| Compound | Space group | System | Method | Remark | Bulk modulus B [GPa] | experiment |
|---|---|---|---|---|---|---|
| matlockite-type BaClF | P4/nmm | - | revPBE | - | 35 | bulk modulus 62 GPa |
| AlO(OH) | Pmn21 | - | vdW-DF2, Reuss's bound, as under hydrostatic pressure | - | 98 | bulk modulus 152 GPa (powder, static compression) |
| NaCl-type SrTe | - | - | OFR2 | - | 37 | bulk modulus 40 GPa (powder, high-pressure X-ray diffraction) |
| hexagonal HfB₂ | - | - | r2SCAN, Reuss's bound at 300 K | - | 247 | bulk modulus 282 GPa (powder, radial X-ray diffraction under pressure) |
| L12 Zr₃Al | - | - | r²SCAN | - | 102 | - |
| titanite (CaTiSiO₅) | C2/c | at the r²SCAN equilibrium geometry | RPA | Reuss's bound; only a stand-in for this quantity | 128 | bulk modulus 131.4 GPa (titanite structure, A2/a, isothermal, high-pressure phase, fit to data above 3.6 GPa, K' fixed at 4, high-pressure X-ray diffraction) |
| NiSO₄·H₂O | C2/c | - | r²SCAN | - | 71 | bulk modulus 60 GPa (monoclinic kieserite type (alpha), high-pressure crystallography) |
| diopside (CaMgSi₂O₆) | - | - | PBE+D3 | - | 110 | bulk modulus 112.93 GPa (diopside, single crystal, 298 K, adiabatic, Hill average from single-crystal constants, Brillouin scattering) |